rhombohedral Cr3Co4Zn (R-3m, No. 166) by HSE06 (remark: doubtful: the cell isn't fully relaxed) → cell volume per atom 14 Å³/atom
monoclinic V3Co2Ir (C2/m, No. 12) by HSE06 → cell volume per atom 12 Å³/atom
Zr2CoNi (P21/m), +1% biaxial strain in the (001) plane by r²SCAN → cell volume per atom 16 Å³/atom
tetragonal In2AlGaS4 (I-42m, No. 121) by GGA-PBEsol → cell volume per atom 22 Å³/atom
orthorhombic TiMoGe (Pmmn, No. 59) by r²SCAN → cell volume per atom 16 Å³/atom
tetragonal K2BaPtO4 (I-4m2, No. 119) by HSE06 → cell volume per atom 17 Å³/atom
hexagonal Hf3N (P6322, No. 182) by vdW-DF-C09 → cell volume per atom 17 Å³/atom
tetragonal In4Sn2TeS (I-4, No. 82) by GGA-PBEsol → cell volume per atom 33 Å³/atom
orthorhombic Ta3Mo5 (Amm2, No. 38) by r2SCAN+SOC → cell volume per atom 16 Å³/atom
orthorhombic HfTaGe (Ima2, No. 46) by HSE06 → cell volume per atom 18 Å³/atom
Si2GeSn (Fmm2), +1% uniaxial strain along [001] by OFR2 → cell volume per atom 25 Å³/atom
hexagonal TiTaAlC (P63mc, No. 186) by PET-OMat-S (machine-learned potential) → cell volume per atom 14 Å³/atom
monoclinic MgZn3S4 (C2/m, No. 12) by r2SCAN+rVV10+SOC → cell volume per atom 16 Å³/atom
rhombohedral Na2LaTlI6 (R3, No. 146), at p = 3 GPa by GGA-PBEsol → cell volume per atom 36 Å³/atom
tetragonal InGaP2 (P-4m2, No. 115), superlattice, 4/4 stacking by GGA-PBEsol → cell volume per atom 23 Å³/atom
rhombohedral Na2PbHgCl6 (R3, No. 146), uniaxial strain ∥ [1-100]: -0.75% by GGA-PBEsol → cell volume per atom 27 Å³/atom
Sn3Hg2PbS6 (P-31m) by r2SCAN+rVV10 → cell volume per atom 24 Å³/atom
monoclinic Ca3WO6 (P21/c, No. 14) by PET-MAD-S 1.6 (machine-learned potential) → cell volume per atom 13 Å³/atom; vs expt.: volume 12.91 Å³/atom (diffraction)
orthorhombic CuInS2 (Pmn21, No. 31) by PET-OMAD-S (machine-learned potential) → cell volume per atom 21 Å³/atom; vs expt.: CuInS2 (I-42d): volume 21.04 Å³/atom (diffraction)
orthorhombic Ge2MgSe2Te (Immm, No. 71) by LDA → cell volume per atom 22 Å³/atom
tetragonal MgZnPb2As4 (I-4, No. 82) by r²SCAN → cell volume per atom 28 Å³/atom
orthorhombic Al2BiSbO8 (Cmmm, No. 65) by GGA-PBEsol → cell volume per atom 11 Å³/atom
SnGe4 (Imma) by GGA-PBEsol → cell volume per atom 25 Å³/atom
tetragonal ScNbGe (P4/nmm, No. 129) by GGA-PBEsol → cell volume per atom 18 Å³/atom